[r2SCAN] Ta2Nb (Fmmm): volume per atom = 18 Å^3/atom
[r2SCAN] SrRh4As12 (Im-3): volume per atom = 19 Å^3/atom
[HSE06+D3] Te2O5 (P21): volume per atom = 14 Å^3/atom; vs expt.: volume 13.85 Å³/atom (diffraction)
[r2SCAN] Y5Ru2 (C2/c): volume per atom = 26 Å^3/atom
[r2SCAN] Nb5Mo4 (I4/mmm): volume per atom = 17 Å^3/atom
[r2SCAN+rVV10] NbSe5 (P-1): volume per atom = 26 Å^3/atom
[r2SCAN] Zn3Mo2O9 (P21/m): volume per atom = 15 Å^3/atom; vs expt.: volume 14.68 Å³/atom (diffraction)
[r2SCAN] Cr (Im-3m): volume per atom = 13 Å^3/atom; vs expt.: volume 11.99 Å³/atom (diffraction)
[r2SCAN] TcOs (P-6m2), NSP calculation: volume per atom = 14 Å^3/atom
[r2SCAN+U] Ca16Cr15VO48 (P-1): volume per atom = 11 Å^3/atom
[r2SCAN] Ba4Ir6O19 (I23): volume per atom = 14 Å^3/atom
[r2SCAN+D4] GeS (Cmcm): volume per atom = 24 Å^3/atom; vs expt.: GeS (Pnma): volume 20.48 Å³/atom (diffraction)